We ran PET-OMat-S (machine-learned potential) on RuRhCo2 (C2/m) (+1% biaxial strain in the (100) plane) and found that its V/N is 12.7 A^3/atom.

We ran PET-OMat-S (machine-learned potential) on SnSrAg2S4 (C2/m, No. 12) and found that its V/N is 22.4 A^3/atom.

When NbTaP2 (Pmm2, No. 25) (-2% uniaxial strain along [010]) is calculated with PBEsol, the V/N is 15.4 A^3/atom.

We ran PBEsol on TiHfSr2O6 (P4/mmm, No. 123) and found that its V/N is 12.8 A^3/atom.

We ran rev-vdW-DF2 on MoTaSe4 (P2/m, No. 10) (at 0.5 GPa) and found that its V/N is 20.8 A^3/atom.

We ran MEAM (force field) on Fe (I4/mmm, No. 139) (+1.6% uniaxial strain along [100]) and found that its V/N is 11.8 A^3/atom. In experiments on unstrained Fe (Im-3m), the volume is 11.64 Å³/atom (10 K, diffraction).

When CaB2SnO6 (R-3, No. 148) is calculated with PBE, the V/N is 11.4 A^3/atom. Experiment gives it a volume of 10.96 Å³/atom (diffraction).

When Ag5Ba (P6/mmm, No. 191) (-0.8% biaxial strain in the (0001) plane) is calculated with PET-OMat-S (machine-learned potential), the V/N is 23.3 A^3/atom. Measurements on unstrained Ag5Ba (P6/mmm) find a volume of 22.42 Å³/atom (diffraction).

When GaAlIn2As4 (Pm, No. 6) (+1.5% uniaxial strain along [100]) is calculated with PBEsol, the V/N is 25.5 A^3/atom.

When In2Si2O7 (C2/m, No. 12) is calculated with MACE-MPA-0 (machine-learned potential), the V/N is 12.4 A^3/atom. Measurements on it find a volume of 11.89 Å³/atom (300 K, diffraction).

We ran PBE on AlGaIn2O6 (P-6m2, No. 187) and found that its V/N is 11.6 A^3/atom.

When Nb2Sr4O9 (P-3m1, No. 164) is calculated with PBE, the V/N is 15.8 A^3/atom.

We ran PET-OMat-S (machine-learned potential) on AlAg2Co2As (P3m1, No. 156) (+4.5% uniaxial strain along [0001]) and found that its V/N is 15.6 A^3/atom.

We ran r²SCAN on LiBSiO4 (I-4, No. 82) and found that its V/N is 9.4 A^3/atom. In experiments on it, the volume is 9.29 Å³/atom (diffraction).

We ran PBE on bcc Na (at 2 GPa) (remark: doubtful) and found that its V/N is 31.1 A^3/atom. Experimentally, Na (Im-3m) at ambient pressure has a volume of 37.98 Å³/atom (78 K, diffraction).

When NiCoIrSi6 (P3m1, No. 156) is calculated with MACE-MPA-0 (machine-learned potential), the V/N is 14.0 A^3/atom.